FeSr2TeO6 [I4/m] by HSE06 -> maximum atom-resolved spin moment 3.875 μ_B
chromite (Cr2FeO4), +2% [110] uniaxial strain, lateral dimensions fixed by PBEsol -> maximum atom-resolved spin moment 3.048 μ_B, strain energy E_s 3.742 meV per atom, σ (uniaxial, tension positive) 5.764 GPa
Sb2FeGaO6 [R3] by HSE06 -> maximum atom-resolved spin moment 4.184 μ_B
double perovskite OsLiBa2O6, (111) in-plane biaxial strain of -0.75% by PBEsol (remark: doubtful: the smearing may have much effect on the result) -> maximum atom-resolved spin moment 0.000 μ_B
TiCl2 [Fm-3m] by LDA -> maximum atom-resolved spin moment 2.103 μ_B
H2MnO2, two-dimensional crystal by PBEsol -> maximum atom-resolved spin moment 4.485 μ_B
MnTe [I-4m2] by r2SCAN -> maximum atom-resolved spin moment 4.276 μ_B [measured: MnTe (P63/mmc): ordered moment 4.62 μB (single crystal, for Mn, 2 K, single-crystal neutron diffraction)]
lithium copper vanadium oxide (LiCuV2O4) [Imma] by r2SCAN -> maximum atom-resolved spin moment 2.170 μ_B
NaFeAsO4 [Pnma] by HSEsol (remark: not the ground state) -> maximum atom-resolved spin moment 3.465 μ_B
Y3Ni6Ga2 intermetallic [Im-3m] by PBE -> maximum atom-resolved spin moment 0.000 μ_B
PrYO2F2 [R3m] by HSE06 -> maximum atom-resolved spin moment 1.897 μ_B
HgMnF3 [Cmcm] by r2SCAN -> maximum atom-resolved spin moment 4.170 μ_B